Computed values

[PET-OMat-S (machine-learned potential)] TiIr2Al (space group I4/mmm): G_VRH = 102.3 GPa, Hill Young's modulus E_H = 266.7 GPa, stiffness matrix element C11 = 330.5 GPa, stiffness matrix element C12 = 180.3 GPa, stiffness matrix element C13 = 173.8 GPa, stiffness matrix element C33 = 319.5 GPa
[DFT-PBEsol] Cd3BeS3Te (space group R3m): G_VRH = 21.74 GPa, Hill Young's modulus E_H = 58.22 GPa, stiffness matrix element C11 = 90.45 GPa, stiffness matrix element C12 = 42.76 GPa, stiffness matrix element C13 = 43.17 GPa
[MACE-MPA-0 (machine-learned potential)] CdPb5S2Se4 (space group P1): G_VRH = 16.60 GPa, Hill Young's modulus E_H = 39.14 GPa, isotropic Poisson ratio (VRH) = 0.179, polycrystalline longitudinal sound velocity = 2.398 km/s, polycrystalline transverse sound velocity = 1.499 km/s, θ_D from the mean sound velocity = 160.7 K
[PET-OMat-S (machine-learned potential)] Mn4Pd4Ge (space group I4/mmm) (remark: not the ground state): G_VRH = 27.72 GPa, Hill Young's modulus E_H = 76.49 GPa, stiffness matrix element C11 = 147.6 GPa, stiffness matrix element C12 = 72.20 GPa, stiffness matrix element C13 = 96.87 GPa, stiffness matrix element C33 = 128.9 GPa
[PET-OMat-S (machine-learned potential)] CoBiSe (space group Pmn21): G_VRH = 51.94 GPa, Hill Young's modulus E_H = 131.7 GPa, isotropic Poisson ratio (VRH) = 0.268, polycrystalline longitudinal sound velocity = 4.139 km/s, polycrystalline transverse sound velocity = 2.332 km/s, θ_D from the mean sound velocity = 284.1 K
[MACE-MPA-0 (machine-learned potential)] Mn5Ga (space group Cmmm) (remark: doubtful: it relaxed to a cell whose proportions differ from the given one's by over 8%): G_VRH = 74.10 GPa, Hill Young's modulus E_H = 192.5 GPa, isotropic Poisson ratio (VRH) = 0.299, polycrystalline longitudinal sound velocity = 5.663 km/s, polycrystalline transverse sound velocity = 3.033 km/s, θ_D from the mean sound velocity = 442.6 K
[PET-MAD-S 1.6 (machine-learned potential)] Re3Al2Si4 (space group C2): G_VRH = 112.7 GPa, Hill Young's modulus E_H = 283.7 GPa, isotropic Poisson ratio (VRH) = 0.259, polycrystalline longitudinal sound velocity = 5.863 km/s, polycrystalline transverse sound velocity = 3.344 km/s, θ_D from the mean sound velocity = 467.3 K
[MACE-MPA-0 (machine-learned potential)] Co4HfNbSi4 (space group Cmmm): G_VRH = 106.3 GPa, Hill Young's modulus E_H = 272.0 GPa, isotropic Poisson ratio (VRH) = 0.280, polycrystalline longitudinal sound velocity = 6.628 km/s, polycrystalline transverse sound velocity = 3.666 km/s, θ_D from the mean sound velocity = 517.1 K
[MACE-MPA-0+D3(BJ) (machine-learned potential)] BaCaBiAsO6 (space group R3): G_VRH = 54.28 GPa, Hill Young's modulus E_H = 142.1 GPa, stiffness matrix element C11 = 216.2 GPa, stiffness matrix element C12 = 100.5 GPa, stiffness matrix element C13 = 73.96 GPa, stiffness matrix element C33 = 193.7 GPa
[MACE-MPA-0 (machine-learned potential)] MgMn2Zn4O7 (space group R3m) (remark: not the ground state): G_VRH = 34.40 GPa, Hill Young's modulus E_H = 94.07 GPa, stiffness matrix element C11 = 184.0 GPa, stiffness matrix element C12 = 93.45 GPa, stiffness matrix element C13 = 80.39 GPa, stiffness matrix element C33 = 187.8 GPa
[SevenNet-l3i5 (machine-learned potential)] Ti2AgNiAl2 (space group P-6m2): G_VRH = 40.73 GPa, Hill Young's modulus E_H = 109.7 GPa, stiffness matrix element C11 = 206.7 GPa, stiffness matrix element C12 = 133.7 GPa, stiffness matrix element C13 = 81.35 GPa, stiffness matrix element C33 = 130.1 GPa
[DFT-PBEsol] RbCdPBr3Cl3 (space group P1): G_VRH = 2.35 GPa, Hill Young's modulus E_H = 5.91 GPa, isotropic Poisson ratio (VRH) = 0.257, polycrystalline longitudinal sound velocity = 1.500 km/s, polycrystalline transverse sound velocity = 0.858 km/s
[GFN1-xTB (tight binding)] Cu2HgBr3I (space group P1): G_VRH = 8.78 GPa, Hill Young's modulus E_H = 22.74 GPa, isotropic Poisson ratio (VRH) = 0.295, polycrystalline longitudinal sound velocity = 2.345 km/s, polycrystalline transverse sound velocity = 1.265 km/s, θ_D from the mean sound velocity = 135.3 K
[PET-OMat-S (machine-learned potential)] ScZnGaO4 (space group Imma): G_VRH = 71.20 GPa, Hill Young's modulus E_H = 185.0 GPa, isotropic Poisson ratio (VRH) = 0.299, polycrystalline longitudinal sound velocity = 7.037 km/s, polycrystalline transverse sound velocity = 3.769 km/s, θ_D from the mean sound velocity = 554.4 K
[DFT-r2SCAN] CaSnO3 (space group Cmcm): G_VRH = 79.03 GPa, Hill Young's modulus E_H = 201.7 GPa, highest zone-center phonon frequency of the computed cell = 695.1 cm⁻¹, isotropic Poisson ratio (VRH) = 0.276, polycrystalline longitudinal sound velocity = 6.750 km/s, polycrystalline transverse sound velocity = 3.756 km/s; vs expt.: CaSnO3 (Pnma): shear modulus 88 GPa (powder, ultrasonic interferometry); CaSnO3 (orthorhombic, Pnma): longitudinal speed of sound 6.97 km/s (polycrystal), transverse speed of sound 4.02 km/s (polycrystal)
[DFT-PBEsol] Al4TiSnO10 (space group Amm2): G_VRH = 89.72 GPa, Hill Young's modulus E_H = 231.7 GPa, isotropic Poisson ratio (VRH) = 0.291, polycrystalline longitudinal sound velocity = 8.459 km/s, polycrystalline transverse sound velocity = 4.590 km/s
[PET-MAD-S 1.6 (machine-learned potential)] In2AlGaTe2Se2 (space group P1): G_VRH = 11.82 GPa, Hill Young's modulus E_H = 29.81 GPa, highest zone-center phonon frequency of the computed cell = 379.0 cm⁻¹, ΔH_mix relative to In2AlGaSe4 (Cm) and In2AlGaTe4 (Cm) = 5.309 meV/atom, isotropic Poisson ratio (VRH) = 0.261, polycrystalline longitudinal sound velocity = 2.674 km/s
[PET-OMAD-S (machine-learned potential)] Ti3Ga (space group Pm-3n): G_VRH = 52.19 GPa, Hill Young's modulus E_H = 135.5 GPa, stiffness matrix element C11 = 201.8 GPa, stiffness matrix element C12 = 67.19 GPa, stiffness matrix element C44 = 43.98 GPa, isotropic Poisson ratio (VRH) = 0.298
[rev-vdW-DF2] CsAgC2 (space group P4/mmm): G_VRH = 11.61 GPa, Hill Young's modulus E_H = 30.25 GPa, stiffness matrix element C11 = 23.09 GPa, stiffness matrix element C12 = 13.89 GPa, stiffness matrix element C13 = 0.73 GPa
[PET-OMAD-S (machine-learned potential)] TiPd7 (space group I4/mmm): G_VRH = 66.74 GPa, Hill Young's modulus E_H = 179.5 GPa, stiffness matrix element C11 = 246.0 GPa, stiffness matrix element C12 = 162.2 GPa, stiffness matrix element C13 = 167.5 GPa, stiffness matrix element C33 = 250.0 GPa
[DFT-PBEsol] Bi4P2Se3S (space group Cm): G_VRH = 23.04 GPa, Hill Young's modulus E_H = 58.04 GPa, highest zone-center phonon frequency of the computed cell = 429.5 cm⁻¹, isotropic Poisson ratio (VRH) = 0.259, polycrystalline longitudinal sound velocity = 3.053 km/s, polycrystalline transverse sound velocity = 1.740 km/s
[Stillinger-Weber (force field)] Hg3ZnSeSTe2 (space group Amm2): G_VRH = 18.46 GPa, Hill Young's modulus E_H = 49.68 GPa, highest zone-center phonon frequency of the computed cell = 334.4 cm⁻¹, ΔH_mix relative to Hg3ZnSe2Te2 (Amm2) and Hg3ZnS2Te2 (Amm2) = -1.654 meV/atom, isotropic Poisson ratio (VRH) = 0.345, polycrystalline longitudinal sound velocity = 3.226 km/s
[PET-OMat-S (machine-learned potential)] AgIn2AsSe2 (space group I-4m2): G_VRH = 17.33 GPa, Hill Young's modulus E_H = 46.05 GPa, stiffness matrix element C11 = 74.31 GPa, stiffness matrix element C12 = 23.46 GPa, stiffness matrix element C13 = 37.23 GPa, stiffness matrix element C33 = 59.36 GPa
[PET-MAD-S 1.6 (machine-learned potential)] Zr6Ti4AgPd (space group I4/mmm): G_VRH = 30.00 GPa, Hill Young's modulus E_H = 80.95 GPa, stiffness matrix element C11 = 116.7 GPa, stiffness matrix element C12 = 71.52 GPa, stiffness matrix element C13 = 81.29 GPa, stiffness matrix element C33 = 104.0 GPa